1. Si2H2Cl4 (space group P21/c): HSE06 computed VBM–CBM gap 5.78 eV
2. ScSiO (space group R-3m): HSE06 computed VBM–CBM gap 0.79 eV
3. silver bifluoride (space group P63/mmc), +2.4% isotropic strain within the (0001) plane: HISS computed VBM–CBM gap 4.66 eV
4. HfSnSe4 (space group P-3m1), +1% isotropic strain within the (0001) plane: PBE0 computed VBM–CBM gap 1.80 eV
5. ScAlN2 (space group R-3m): HSE06 computed VBM–CBM gap 1.89 eV
6. VNi2Ga (space group P4/mmm): r²SCAN computed VBM–CBM gap 0.00 eV
7. C10H10Br2N2 (space group P-1), under 4 GPa: HISS computed VBM–CBM gap 2.06 eV
8. ScTiNi (space group P-62m): optB86b-vdW computed VBM–CBM gap 0.00 eV
9. Pb4Bi4Se5Te5 (space group Pm), +2.4% biaxial strain in the (001) plane, other dimensions held: HSE06@PBE computed VBM–CBM gap 1.03 eV
10. In4AlP4Sb (space group Imm2), -3% isotropic strain within the (001) plane: HSE06 computed VBM–CBM gap 0.83 eV
11. CoCu2Al4 (space group C2/m): MS0 computed VBM–CBM gap 0.00 eV
12. Rb3TcO4 (space group I-42m), +1% uniaxial strain along [100]: r²SCAN computed VBM–CBM gap 1.24 eV
13. C14H8Hg2I4S6 (space group P-1), +2.25% isotropic strain within the (001) plane: r²SCANh computed VBM–CBM gap 2.68 eV
14. VW2Si6 (space group Immm), under 16 GPa: LAK computed VBM–CBM gap 0.00 eV
15. Ti2Au2C (space group R-3m): HSE06 computed VBM–CBM gap 0.00 eV
16. ZrVSi2O7 (space group C2), antiferromagnetic order between adjacent (110) planes: HSE06 computed VBM–CBM gap 2.98 eV
17. trizinc diantimonide (space group R-3c): GGA-PBEsol computed VBM–CBM gap 0.00 eV
18. MnNi12Ag3 (space group P4/mmm): HSE12s computed VBM–CBM gap 0.00 eV
19. LaCoGe (space group P4/nmm): HSE06 computed VBM–CBM gap 0.00 eV
20. CaAs (space group P-62m): HSE06 computed VBM–CBM gap 0.45 eV
21. strontium plumbate (space group R-3c), using the SrTiO3 cell parameters: r²SCAN computed VBM–CBM gap 1.79 eV [experiment: unstrained SrPbO3 (Pnma): band gap 1.76 eV (optical)]
22. PbGeAs2 (space group I-42d): HSE06 computed VBM–CBM gap 0.22 eV
23. ZnCN2 (space group R-3m), -2% uniaxial strain along [1-100]: HSE06 computed VBM–CBM gap 3.26 eV [experiment: unstrained ZnCN2 (I-42d): band gap 4.32 eV (indirect gap)]
24. PuAl3 (space group R-3m), uniaxial strain ∥ [11-20]: +3.6%: HISS (remark: not the ground state) computed VBM–CBM gap 0.00 eV
25. monoclinic yttrium oxide: GW (G₀W₀@HSE06) computed VBM–CBM gap 6.22 eV [experiment: Y2O3 (Ia-3): band gap 5.6 eV (approximate)]
26. α-PbO2-type titanium dioxide: r²SCAN computed VBM–CBM gap 3.01 eV [experiment: TiO2 (Pbcn): band gap 3.18 eV (powder, nanostructure, valence-loss EELS and UV-VIS diffuse reflectance)]
27. Ga2AlBP3Sb (space group P3m1), -0.75% isotropic strain within the (0001) plane: HSE06 computed VBM–CBM gap 0.00 eV
28. BaIn2O4 (space group I4/mmm): DSH computed VBM–CBM gap 3.27 eV [experiment: BaIn2O4 (monoclinic, P21/c): band gap 2.8 eV (powder, diffuse reflectance)]
29. Cs4Ca2Cl4IBr3 (space group Amm2), +1% uniaxial deformation along [010], cell otherwise fixed: MGGAC computed VBM–CBM gap 5.92 eV
30. YAuAg (space group I4mm): HISS computed VBM–CBM gap 0.00 eV
31. MoPSb (space group Cmc21), -2.4% isotropic strain within the (100) plane: LDA computed VBM–CBM gap 0.00 eV
32. FePt2Pd6 (space group C2/m): PBEsol+DMFT computed VBM–CBM gap 0.00 eV